rock-salt BaO
functional: r2SCANh
a-axis lattice constant: 5.535 Å
lab value: a = 5.523 Å (face-centred cubic)

Heusler Ru2TiSn
functional: BLYP
a-axis lattice constant: 6.385 Å

L21 Ni2MnIn
functional: r2SCAN+D4
a-axis lattice constant: 6.010 Å
lab value: a = 6.071 Å (X-ray diffraction)

KAg2PS4 (No. 121)
functional: revTPSS
a-axis lattice constant: 6.650 Å
c-axis lattice parameter: 8.166 Å
lab value: a = 6.598, c = 8.155 Å (single crystal, 293 K, single-crystal X-ray diffraction)

Sm-211 (BaSm2CuO5)
functional: r2SCAN+rVV10
a-axis lattice constant: 12.325 Å
b: 5.739 Å
c-axis lattice parameter: 7.252 Å
lab value: a = 12.405, b = 5.744, c = 7.283 Å (diffraction, on the paper's own axes)

CeNiC2 (No. 38)
functional: PBE0
a-axis lattice constant: 3.875 Å
b: 4.527 Å
c-axis lattice parameter: 6.119 Å
lab value: a = 3.874, b = 4.546, c = 6.159 Å (orthorhombic Amm2, 293 K, single crystal XRD, on the paper's own axes)

Sr-åkermanite (Sr2MgSi2O7) (P-421m)
functional: LAK
a-axis lattice constant: 8.033 Å
c-axis lattice parameter: 5.190 Å
lab value: a = 8.011, c = 5.164 Å (295 K, powder XRD)

PtTe (No. 166)
functional: revPBE
a-axis lattice constant: 4.037 Å
c-axis lattice parameter: 21.030 Å
lab value: a = 3.963, c = 19.983 Å (ZrCl type, monoclinic structure described in idealised rhombohedral symmetry, hexagonal axes)

double perovskite Ca2AlTaO6
functional: revPBE
a-axis lattice constant: 5.439 Å
b: 5.509 Å
c-axis lattice parameter: 9.439 Å
beta: 125.07 degrees

TaCl3 (C2/m)
functional: LAK
a-axis lattice constant: 6.262 Å
b: 9.990 Å
c-axis lattice parameter: 6.419 Å
beta: 106.63 degrees

RhGa3 (No. 136)
functional: optB88-vdW
a-axis lattice constant: 6.554 Å
c-axis lattice parameter: 6.708 Å
lab value: a = 6.481, c = 6.527 Å (powder XRD)

GdCd4O(BO3)3 (No. 8)
functional: B3LYP
a-axis lattice constant: 8.032 Å
b: 15.982 Å
c-axis lattice parameter: 3.555 Å
beta: 100.53 degrees

L21 Ru2VSi
functional: rVV10
a-axis lattice constant: 5.970 Å

cubic Sc2O3 (No. 206)
functional: vdW-DF3-opt2
a-axis lattice constant: 9.825 Å
lab value: a = 9.845 Å (cubic)

trigonal SbI3
functional: DFT-r2SCAN
a-axis lattice constant: 7.559 Å
c-axis lattice parameter: 21.480 Å
lab value: a = 7.48 Å (BiI3 type)

Tl2Hg3Te4 (No. 15)
functional: r2SCAN+rVV10
a-axis lattice constant: 12.718 Å
b: 7.432 Å
c-axis lattice parameter: 13.809 Å
beta: 117.38 degrees

PbBiO2Cl (No. 63)
functional: DFT-r2SCAN
a-axis lattice constant: 5.649 Å
b: 12.501 Å
c-axis lattice parameter: 5.592 Å
lab value: a = 5.627, b = 12.425, c = 5.575 Å (diffraction, on the paper's own axes)

GdScO3 (Pnma)
functional: HSE06+D3
a-axis lattice constant: 5.699 Å
b: 7.856 Å
c-axis lattice parameter: 5.429 Å
lab value: a = 5.481, c = 7.929 Å (orthorhombic perovskite, Pbnm setting, on the paper's own axes)

EuOs4Sb12 (Im-3)
functional: PBE+D3
a-axis lattice constant: 9.324 Å
lab value: a = 9.319 Å (X-ray diffraction)

LaAgSb2 (P4/nmm)
functional: AM05
a-axis lattice constant: 4.379 Å
c-axis lattice parameter: 10.648 Å
lab value: a = 4.391, c = 10.848 Å (tetragonal ZrCuSi2-type, powder XRD)

HfRh3 (Pm-3m)
functional: DFT-r2SCAN
a-axis lattice constant: 3.916 Å
lab value: a = 3.916 Å (Cu3Au type)

rock-salt TiN (No. 225)
functional: BEEF-vdW
a-axis lattice constant: 4.251 Å
lab value: a = 4.24 Å (rock salt, 300 K)

Li2SiO3 (No. 36)
functional: DFT-PBEsol
a-axis lattice constant: 9.386 Å
b: 5.383 Å
lab value: a = 9.36, b = 5.395, c = 4.675 Å (diffraction, on the paper's own axes)

strontianite (SrCO3) (Pnma)
functional: r2SCAN+rVV10
a-axis lattice constant: 5.915 Å
b: 5.099 Å
c-axis lattice parameter: 8.399 Å
lab value: a = 6.02, b = 5.093, c = 8.376 Å (diffraction, on the paper's own axes)